{"formula": "PdAg2(001) slab", "sg": "I4/mmm, tetragonal", "case": "5.9 Å film", "xc": "r²SCAN", "mean distance to the closest neighbouring atom [Å]": 2.793, "film thickness (nucleus to nucleus) [Å]": 3.830, "shortest interatomic distance [Å]": 2.793}
{"formula": "LaNiGa3(100) slab", "sg": "I-4m2, tetragonal", "case": "8.4 Å film", "xc": "PBEsol", "electronic DOS in a window of about ±0.2 eV centered on the Fermi energy [states/eV per atom]": 0.611}
{"formula": "K2CdSbH", "sg": "P21/m, monoclinic", "xc": "rMS-RPBEl", "remark": "doubtful: it includes the strain energy of another functional's geometry", "formation enthalpy [eV per atom]": -0.30}
{"formula": "Sc10As3Se3", "sg": "P31m, trigonal", "case": "neutral Sc vacancy defect (v_Sc) (5-fold site), 48-atom cell", "xc": "SCAN+rVV10", "electronic DOS in a window of about ±0.4 eV centered on the Fermi energy [states/eV per atom]": 0.691}
{"formula": "Li9MgCo2O3", "sg": "P-3m1, trigonal", "xc": "PBEsol", "remark": "doubtful: the run may have ended in a false, metastable or unconverged electronic or spin state", "theoretical E_g [eV]": 0.00}
{"formula": "CaNiRuGe2(100) slab", "sg": "I-4m2, tetragonal", "case": "4.0 Å film", "xc": "r²SCAN", "electronic DOS in a window of about ±0.2 eV centered on the Fermi energy [states/eV per atom]": 0.571}
{"formula": "ScHfIrCo", "sg": "F-43m, cubic", "xc": "r2SCAN+rVV10", "electronic DOS in a window of about ±0.4 eV centered on the Fermi energy [states/eV per atom]": 0.337, "spin polarization P close to the Fermi level [%]": 64.10, "largest on-site spin moment [μ_B]": 1.483}
{"formula": "Ru3Ir", "sg": "P63/mmc", "case": "Ni substituting for Ru, 1 in 18", "xc": "r²SCAN", "cell parameter a [Å]": 5.409, "cell length c [Å]": 4.280, "⟨d_NN⟩ (dopant site, 12-fold coordination) [Å]": 2.669, "atomic volume change ΔΩ/Ω_0 [%]": -0.713}
{"formula": "Sc4Pd4SnPb", "sg": "P4/m, tetragonal", "xc": "HSEsol+SOC", "V/N [Å³ per atom]": 18.6}
{"formula": "Mg2SiO4", "sg": "P-3m1", "xc": "r2SCAN-L", "V/N [Å³ per atom]": 10.4, "expt.": "Mg2SiO4 (Pnma): volume = 10.37 Å³/atom (295 K, diffraction)"}
{"formula": "RbLiHgF6", "sg": "P312, trigonal", "case": "neutral F self-interstitial (F_i), 27-atom cell, from the pure elements", "xc": "HSE06", "remark": "doubtful: it includes the strain energy of another functional's geometry", "formation energy E_f [eV]": -1.14}
{"formula": "LaHS2", "sg": "P21/m, monoclinic", "xc": "PBEsol", "formation enthalpy [eV per atom]": -1.46}
{"formula": "TiTa(001) slab", "sg": "P4/nmm, tetragonal", "case": "19.3 Å film", "xc": "vdW-DF3-opt1", "specific surface energy [J m⁻²]": 1.74}
{"formula": "Ga8RhSe7", "sg": "C2/m, monoclinic", "case": "close pair", "xc": "r²SCAN", "remark": "doubtful: it includes the strain energy of another functional's geometry", "E_int of the pair (< 0 for attraction) [eV]": -1.347}
{"formula": "Mg6Ga5Al", "sg": "Immm, orthorhombic", "case": "neutral Ga vacancy defect (v_Ga) (site 3 of 3), 36-atom cell", "xc": "optB88-vdW", "electronic DOS in a window of about ±0.4 eV centered on the Fermi energy [states/eV per atom]": 0.367}
{"formula": "Mg2ZrRh", "sg": "P4mm", "xc": "r²SCAN", "cell parameter a [Å]": 3.238, "cell length c [Å]": 7.423, "crystal density [g/cm³]": 5.181, "mean distance to the closest neighbouring atom [Å]": 2.837, "shortest interatomic distance [Å]": 2.728}
{"formula": "Hg8N4I3Cl", "sg": "P-3m1", "xc": "HSE06", "formation enthalpy [eV per atom]": 0.19}
{"formula": "HfZrNb2N4(11-20) slab", "sg": "P3m1, trigonal", "case": "4.6 Å film", "xc": "r2SCAN+D3(BJ)-ATM", "work function [eV]": 3.88}
{"formula": "Sr3Pd7Si2", "sg": "C2/m, monoclinic", "case": "Bi at the Si position (Bi_Si), 1 in 6", "xc": "r2SCAN+SOC", "remark": "doubtful: it includes the strain energy of another functional's geometry", "substitution energy [eV]": 2.13}
{"formula": "Co4PdNi3", "sg": "C2/m, monoclinic", "xc": "PBEsol", "bulk modulus [GPa]": 229}
{"formula": "Sc2ZrCoCu2Al3(010) slab", "sg": "Amm2, orthorhombic", "case": "22.6 Å film", "xc": "LDA", "electronic DOS in a window of about ±0.2 eV centered on the Fermi energy [states/eV per atom]": 0.952}
{"formula": "heterogenite (HCoO2)", "sg": "R-3m, rhombohedral", "xc": "PBEsol", "V/N [Å³ per atom]": 7.5, "expt.": "HCoO2 (P63/mmc): volume = 7.77 Å³/atom (diffraction)"}
{"formula": "KFeMo2O8", "sg": "P-3m1", "xc": "r2SCAN+rVV10", "theoretical E_g [eV]": 1.97}
{"formula": "CaPd2Au4", "sg": "I4/mmm", "xc": "r²SCAN", "elastic constant C33 [GPa]": 201.1, "elastic constant C44 [GPa]": 27.77, "Poisson's ratio (Voigt–Reuss–Hill average)": 0.371, "polycrystalline longitudinal sound velocity [km s⁻¹]": 3.585, "speed of sound (shear waves, polycrystal) [km s⁻¹]": 1.624, "Debye temperature derived from elastic moduli [K]": 206.0}
{"formula": "BiSb2GaSe6", "sg": "Cm, monoclinic", "case": "two-dimensional (2D) nanosheet, 3 layers", "xc": "HSE06", "remark": "doubtful", "electron affinity [eV]": 4.96}
{"formula": "MnFe2Ge", "sg": "F-43m, cubic", "xc": "PBEsol", "cell parameter a [Å]": 5.621, "crystal density [g/cm³]": 8.949, "mean distance to the closest neighbouring atom [Å]": 2.434, "shortest interatomic distance [Å]": 2.434}
{"formula": "PbZnTe2", "case": "neutral Pb vacancy in a sheet, 36-atom cell", "xc": "HISS", "remark": "doubtful", "E_vac − E_VBM [eV]": 6.09}
{"formula": "bcc Sr(111) slab", "case": "13.5 Å film", "xc": "WC", "work function [eV]": 0.94, "expt.": "Sr (phase not stated): work function = 2.59 eV (polycrystal, less well substantiated, thermionic)"}
{"formula": "Na2CdSnCl6", "sg": "R3, rhombohedral", "case": "S at the Cl position (S_Cl) (site 1 of 2), 1 in 24", "xc": "r²SCAN", "total spin moment m_s of the cell [μ_B]": 1, "largest on-site spin moment [μ_B]": 0.231}
{"formula": "IrPdZnSn", "sg": "I-4m2", "xc": "LDA", "electronic DOS in a window of about ±0.4 eV centered on the Fermi energy [states/eV per atom]": 0.375}
{"formula": "Sc5Rh6Ga(001) slab", "sg": "Immm, orthorhombic", "case": "6.7 Å film", "xc": "HSE06", "work function [eV]": 4.15}
{"formula": "Li4HgP2", "sg": "R-3m, rhombohedral", "xc": "r²SCAN", "cell parameter a [Å]": 4.352, "cell length c [Å]": 24.24}